Computed values

LaPtSb [No. 194] by r2SCAN+rVV10 -> calculated energy band gap 0.00 eV
NaNbOCl4 [C2] by evGW0 -> calculated energy band gap 5.13 eV
LuZrO3F [No. 4] by HSE06 -> calculated energy band gap 5.51 eV
4H-CdBr2 by HSE06 -> calculated energy band gap 4.06 eV [measured: CdBr2 (R-3m): band gap = 4.5 eV]
KTlO [No. 12] by HSE06 -> calculated energy band gap 1.84 eV
CsInSiS4 [No. 125] by r2SCAN+rVV10 -> calculated energy band gap 3.33 eV
MgCd2TeO6 [No. 14] by r2SCAN -> calculated energy band gap 2.33 eV
NaNbSe2 [No. 194] by HSE06 -> calculated energy band gap 0.99 eV
Bi2IBr [No. 12] by HSE06 -> calculated energy band gap 1.03 eV [measured: BiBr0.5I0.5 (alloy, C2/m): band gap = 0.1 eV (77 K, laser ARPES on cleaved)]
Na2CoScO4 [No. 10] by HSE06 -> calculated energy band gap 3.78 eV
K4SnO4 [No. 2] by r2SCAN+rVV10 -> calculated energy band gap 2.93 eV
BiSbTeS2 [R3m], start: r²SCAN by GW (G₀W₀@r2SCAN) -> calculated energy band gap 1.14 eV
La2CdS4 [No. 122] by HSE06 with spin-orbit coupling -> calculated energy band gap 2.70 eV [measured: La2CdS4 (alloy, I-43d): band gap = 2.6 eV (300 K, optical)]
CdSiTeO6 [No. 149] by an optimally tuned hybrid with spin-orbit coupling -> calculated energy band gap 5.49 eV
BiTaO4 [No. 36] by r2SCAN+D3 -> calculated energy band gap 3.28 eV [measured: BiTaO4 (phase not stated): band gap = 2.7 eV]
KTlCN2 [No. 8] by r2SCAN -> calculated energy band gap 2.45 eV
TiOsS [No. 216] by PBEsol -> calculated energy band gap 0.00 eV
MgNb2O4 [No. 44] by r2SCAN -> calculated energy band gap 1.40 eV
LiAlSnSe4 [No. 82] by HSE06 -> calculated energy band gap 2.53 eV
Ca2ThAs2Br2 [No. 166] by HSE06 -> calculated energy band gap 1.49 eV
InSnSeCl [No. 31] by HSE06 with spin-orbit coupling -> calculated energy band gap 1.11 eV
2H-MoTe2 by rev-vdW-DF2 -> calculated energy band gap 0.70 eV [measured: band gap = 1.0 eV (indirect, bulk)]
Cs2Cd2IBr5 [No. 97] by HSE06 -> calculated energy band gap 1.72 eV
Cs2NaBiCl6 [Fm-3m] by HSE06 -> calculated energy band gap 4.69 eV [measured: optical gap = 3.42 eV (UV-vis absorption)]